Simulation summary

With HSE06, we obtain for a nitrogen-on-oxygen substitution (N$_{\mathrm{O}}$) in Li$_2$O (lithium oxide) (P4$_2$/mnm, no. 136) (substitution level 1/8) a theoretical largest eigenvalue gap in the neighborhood of the Fermi level of 2.224 eV, a theoretical HOMO-LUMO gap of 2.224 eV, a net spin magnetisation per cell of 1 Bohr magnetons and a largest local spin magnetic moment μ$_{spin}$ of 0.712 Bohr magnetons. As measured, undoped Li2O (Fm-3m) has an optical gap of 6.6 eV (optical absorption). Calculations on a silver-on-copper substitution (Ag$_{\mathrm{Cu}}$) in CuInSi$_2$O$_6$ (R3, no. 146) (substitution level 1/4) with HSE06 (remark: doubtful) yield a theoretical largest eigenvalue gap in the neighborhood of the Fermi level of 1.939 eV. With r²SCANh, we obtain for a bismuth-on-antimony substitution (Bi$_{\mathrm{Sb}}$) in U$_3$Pd$_3$Sb$_4$ (uranium palladium antimonide) (I$\bar{4}$3d, no. 220) (substitution level 1/16) a theoretical largest eigenvalue gap in the neighborhood of the Fermi level of 0.837 eV, a theoretical HOMO-LUMO gap of 0.837 eV, a net spin magnetisation per cell of 24 Bohr magnetons and a largest local spin magnetic moment μ$_{spin}$ of 2.083 Bohr magnetons. Calculations on CsZn₄P₃ (P4/mmm) with HSE06 yield a theoretical largest eigenvalue gap in the neighborhood of the Fermi level of 0.881 eV and a theoretical HOMO-LUMO gap of 0.881 eV. Calculations on a tellurium-on-chlorine substitution (Te$_{\mathrm{Cl}}$) (2-fold site) in H$_4$CdCN$_2$OCl$_2$ (P$\bar{1}$, no. 2) (substitution level 1/8) with DD-RSH-CAM (remark: doubtful) yield a theoretical largest eigenvalue gap in the neighborhood of the Fermi level of 3.049 eV. Calculations on a phosphorus-on-selenium substitution (P$_{\mathrm{Se}}$) (site 4 of 4) in BaGe$_3$Se$_4$ (Pm, no. 6) (substitution level 1/16) with HSE06 (remark: doubtful: the cells may differ in a second way, such as a distortion that only some of them made, so their differences needn't come from the stated change) yield a theoretical largest eigenvalue gap in the neighborhood of the Fermi level of 0.821 eV and a theoretical HOMO-LUMO gap of 0.000 eV. Calculations on an iron-on-zinc substitution (Fe$_{\mathrm{Zn}}$) in Zn$_2$InPN$_4$ (Pmn2$_1$, no. 31) (substitution level 1/8) with HSE06 yield a theoretical largest eigenvalue gap in the neighborhood of the Fermi level of 2.019 eV, a theoretical HOMO-LUMO gap of 2.019 eV, a net spin magnetisation per cell of 4 Bohr magnetons and a largest local spin magnetic moment μ$_{spin}$ of 3.403 Bohr magnetons. Calculations on a carbon-on-oxygen substitution (C$_{\mathrm{O}}$) (site 2 of 4) in CaGa$_4$O$_7$ (calcium gallium oxide) (C2/c, no. 15) (7.14% C substitution) with PBEsol yield a theoretical largest eigenvalue gap in the neighborhood of the Fermi level of 1.435 eV and a theoretical HOMO-LUMO gap of 1.435 eV. With HSE06, we obtain for an antimony-on-sulfur substitution (Sb$_{\mathrm{S}}$) in galena (PbS) (Fm$\bar{3}$m, no. 225) (6.25% Sb substitution) a theoretical largest eigenvalue gap in the neighborhood of the Fermi level of 0.345 eV and a theoretical HOMO-LUMO gap of 0.000 eV. Measurements on undoped PbS (Fm-3m) find a band gap of 0.4 eV (298 K). Calculations on a germanium-on-bismuth substitution (Ge$_{\mathrm{Bi}}$) in Rb$_2$LaBiSe$_4$ (rubidium lanthanum bismuth selenide) (P2/m, no. 10) (substitution level 1/4) with PBEsol yield a theoretical largest eigenvalue gap in the neighborhood of the Fermi level of 1.265 eV and a theoretical HOMO-LUMO gap of 0.000 eV. With GW (G0W0@r²SCAN), we obtain for a silicon-on-nitrogen substitution (Si$_{\mathrm{N}}$) (site 1 of 4) in ordered In$_{0.25}$Al$_{0.75}$N (P2$_1$, no. 4) (substitution level 1/16) (remark: doubtful) a theoretical largest eigenvalue gap in the neighborhood of the Fermi level of 1.317 eV. With HSE06, we obtain for a lithium-on-tin substitution (Li$_{\mathrm{Sn}}$) in 2H-SnS$_2$ (P$\bar{3}$m1, no. 164) (16.7% Li substitution) a theoretical largest eigenvalue gap in the neighborhood of the Fermi level of 0.709 eV, a theoretical HOMO-LUMO gap of 0.000 eV, a net spin magnetisation per cell of 2.999 Bohr magnetons and a largest local spin magnetic moment μ$_{spin}$ of 0.314 Bohr magnetons. Experiment gives undoped SnS2 (berndtite, P-3m1) a band gap of 2.1 eV. With GW (G0W0@PBEsol), we obtain for a neutral Se-on-S antisite in Pb4SSeTe2 (P2/m) (32-atom cell) a theoretical largest eigenvalue gap in the neighborhood of the Fermi level of 0.761 eV and a theoretical HOMO-LUMO gap of 0.761 eV. With HSE06, we obtain for Al substituting for Si in GeSiC3 (R-3m) (1 in 8) a theoretical largest eigenvalue gap in the neighborhood of the Fermi level of 0.846 eV and a theoretical HOMO-LUMO gap of 0.000 eV. With LDA, we obtain for Cd$_4$Al$_{15}$GeAs$_{16}$S$_4$ (R3m, no. 160) (remark: doubtful: the moment doesn't fit the electron count, so bands are partly filled on this k-mesh) a theoretical largest eigenvalue gap in the neighborhood of the Fermi level of 0.651 eV and a theoretical HOMO-LUMO gap of 0.000 eV. With GW (G0W0@PBEsol), we obtain for wurtzite BeO a theoretical largest eigenvalue gap in the neighborhood of the Fermi level of 10.26 eV and a theoretical HOMO-LUMO gap of 10.26 eV. When BeO (P63mc) is measured, the band gap is 10.5 eV.